Crystal & Space group & Case & Functional & Result & lab value \\
\hline
trigonal SnWTe4 & P3m1 & - & r²SCAN+rVV10 & calculated density 7.609 g cm⁻³; average nearest-neighbor distance ⟨d_NN⟩ 2.839 angstrom; cell length a 3.864 angstrom; lattice constant c 13.72 angstrom; ⟨d_NN⟩ (W site, 6-fold coordination) 2.780 angstrom & - \\
CuAu-ordered Ga2PAs & - & - & r2SCAN & arithmetic mean of the Voigt and Reuss shear moduli 56.60 GPa; E_VRH 138.7 GPa; C11 177.6 GPa; C12 27.70 GPa; C13 55.48 GPa & - \\
rutile GeO2 & P4_2/mnm & applied [110]–[001] shear of +3% & HSEsol & calculated minimum direct energy gap 3.036 eV & unstrained GeO2 (rutile, P42/mnm): band gap = 4.68 eV (10 K, optical absorption) \\
tetragonal Cd3S2Se & I-4m2 & - & PBEsol & formation energy per atom -0.6 eV per atom & - \\
rhombohedral PtAuZn2Ge2 & R-3m & - & SevenNet-l3i5 (machine-learned potential) & formation energy per atom -0.3 eV per atom & - \\
monoclinic HfTi3O8 & C2/m & uniaxial strain ∥ [010]: +3% & PET-MAD-S 1.6 (machine-learned potential) & atomic volume 11 Å3/atom & - \\
Sn2ZrS3Se3 & P3m1 & - & PBE+D3(BJ) & harmonic mean of the directional hole effective masses 0.826 mₑ & - \\
HfNbN2 & P-6m2 & - & MACE-MPA-0 (machine-learned potential) & bulk elastic modulus 301 GPa & - \\